DFT results

(010) CdSb surface in Pbca, orthorhombic, 12.4 Å film
functional: r2SCAN meta-GGA
average nearest-neighbor distance: 2.807 angstrom
slab thickness between the outermost nuclei: 10.26 angstrom
minimum distance between any two atoms: 2.775 angstrom

GeSiO4 in P21, (001) surface, 21.1 Å film
functional: DFT (PBEsol)
surface energy: 1.6 J/m^2

SrCl2 in Pnnm, (010) surface, 10.0 Å film
functional: DFT (PBEsol)
surface energy: 0.3 J/m^2

ordered Ge0.4Si0.6 in C2/m, monoclinic
functional: DFT (PBE)
volume: 22 A^3/atom

rutile TiO2 in P42/mnm, (110) surface, 13.0 Å film
functional: r2SCAN+rVV10
valence band maximum below the vacuum level: 7.7 eV
measured: ionisation energy = 8 eV ((110) face)

CaSnPb2 in P4/mmm, Sr substituting for Ca, 12.5% Sr
functional: DFT-LDA
remark: doubtful
electronic DOS in a window of about ±0.4 eV centered on the Fermi energy: 0.371 states/eV per atom

Bi3Se4, freestanding sheet
functional: DFT (PBE)
unit-cell parameter a: 4.343 angstrom
thickness between the outermost atoms: 10.13 angstrom

(010) ZnCd2SSe2 surface in Cm, monoclinic, 8.4 Å film
functional: RPBE
remark: doubtful: it includes the strain energy of another functional's geometry
surface energy: 0.2 J/m^2

Hf3SSe5 in R3, rhombohedral, freestanding sheet, 2 layers
functional: optB88-vdW
average electron effective mass: 0.38 mₑ

MgZnSi2N4 in Pc
functional: DFT (PBE)
calculated density: 3.917 g cm⁻³
average nearest-neighbor distance: 1.832 angstrom
unit-cell parameter a: 5.053 angstrom
lattice parameter b: 5.292 angstrom
cell length c: 8.148 angstrom
lattice angle β of the conventional cell: 128.2 degrees

In2GeSiO7 in Cm, monoclinic
functional: DFT (PBEsol)
lattice parameter b: 8.771 angstrom
cell length c: 4.848 angstrom
calculated density: 5.352 g cm⁻³
average nearest-neighbor distance: 1.764 angstrom
lattice angle β of the conventional cell: 102.0 degrees
average nearest-neighbor distance around In (CN = 6): 2.176 angstrom

ordered SnS1.25Se0.75 in R3m, rhombohedral
functional: r2SCAN meta-GGA
calculated band gap Eg: 1.0 eV
measured: SnS1.25Se0.75 (alloy, P-3m1): optical gap = 1.71 eV (300 K, piezoreflectance)

(11-20) VSe surface in P6_3/mmc, hexagonal, 7.3 Å film
functional: DFT (PBEsol)
remark: not the ground state
work function φ: 4.4 eV

HfZr2Ti3N6 in C2/m, (100) surface, 14.0 Å film
functional: r2SCAN meta-GGA
work function φ: 2.7 eV

Ga2Te2ClI in P2/m, monoclinic, freestanding sheet, 1 layer
functional: HSE06@PBE
calculated direct band gap: 2.744 eV

InSc3, (111)-oriented film, about 8 Å thick, with Mg for the outermost In
functional: DFT (PBEsol)
work function φ: 3.8 eV